crystal; symmetry; system; measured; theory; result
ErSbO4; P-1; -; -; r²SCAN; "calculated density 7.96 g/cm^3; decomposition energy (negative if stable) -89 meV/atom"
BaBS3; P1; -; -; G0W0@r2SCAN (with r2SCAN's spin-orbit coupling added); "theoretical lowest direct G₀W₀ quasiparticle gap including SOC 3.21 eV; theoretical energy of the minimum direct gap above E_g in G₀W₀ with SO coupling 0.02 eV"
CrCd4In7Sn4As16; I-4; -; -; r2SCAN+rVV10; "shear elastic modulus 23 GPa; Young modulus 61 GPa"
Ag4HgGe2S7; Cc; -; volume = 22.32 Å³/atom (diffraction); r2SCAN+rVV10; atomic volume 22.2 Å3/atom
Ga2Te3; Cc; -; -; a learned potential, on slabs that it relaxed and DFT didn't; "weighted surface energy ⟨γ⟩ from the Wulff construction (slabs optimised with an ML potential, not with DFT) 0.52 J/m²; surface area share of the dominant form in the equilibrium morphology (slabs relaxed by ML potential, not DFT) 19 %; flatness of the Wulff construction from slabs optimized with a machine-learned interatomic potential and not with DFT 1.13; elongation of the equilibrium crystal shape from slabs relaxed with a machine-learned potential rather than DFT 1.08; equilibrium morphology sphericity (slabs optimised by ML potential, not by DFT) 0.95"
LaRh2Sn; P63/mmc; -; -; r²SCAN; "Wulff shape elongation 1; flatness of the crystal's equilibrium form 1.22; percentage area of the main crystallographic form in the equilibrium habit 44 %; weighted surface energy of the Wulff shape 1.12 J/m²; energy of formation of a 5 nm nanocrystal -0.573 eV/atom; Wulff crystal sphericity 0.95"
ordered Sn0.5Ge0.25Si0.25; I-42d; -; -; HSE06; "theoretical direct band gap 0.61 eV; theoretical band gap including spin-orbit coupling 0.49 eV; calculated density 5.03 g/cm^3; decomposition energy (negative if stable) 91 meV/atom"
Ag32O; Pm-3m; spin-unpolarized; -; r²SCAN; atomic volume 17.2 Å3/atom
ordered Hf0.9375Ti0.0625O2(10-1) slab; Cm; -; -; r²SCAN; E_surf 1.31 J/m²
Ag2BeSnS4; I-4; -; -; r2SCAN+rVV10; atomic volume 20.9 Å3/atom
MgAl2Te4; R-3m; -; -; HSE06; theoretical E_gap 1.38 eV
GdHg5; Cmmm; -; -; r²SCAN; "shear elastic modulus 13 GPa; Young modulus 36 GPa"
La2CuAl; P21/m; -; -; r²SCAN; "shear elastic modulus 18 GPa; Young modulus 49 GPa"
Ti2Mn; I4/mmm; -; -; r²SCAN; "maximum local magnetic moment 0.62 μ_B; magnetisation μ_0M 0.30 T; absolute spin polarisation at the Fermi level 57 %; energy of the lowest non-ferromagnetic order relative to the ferromagnetic state -27 meV per magnetic atom"
XeNO3F; P21/c; -; -; r²SCAN; high-frequency dielectric constant ε_∞ (r2SCAN) 2.83
V2Mo2O11; P21/m; -; -; r2SCAN+U; net spin moment 0.00 μB per atom
GdB3O6; C2/c; -; -; r²SCAN; enthalpy of formation -2.94 eV/atom
Lu2Mo3O12; C2/c; -; -; r²SCAN; enthalpy of formation -2.70 eV/atom
TlTmS2; R-3m; -; -; r2SCAN+rVV10; bulk modulus B_0 55 GPa
ZrIrSn; P-62m; (11-21) surface; -; GGA-PBEsol; E_surf 1.50 J/m²
TlCuTe; P-6m2; -; -; r2SCAN+rVV10; "shear elastic modulus 16 GPa; Young modulus 41 GPa"
BiRhSe; P213; -; -; r2SCAN+rVV10; atomic volume 21.0 Å3/atom
Ba11Sr4LuO16; I4/mmm; -; -; r2SCAN0; atomic volume 19.4 Å3/atom
Sc3InO(221) slab; Pm-3m; -; -; r²SCAN; vacuum work function 3.57 eV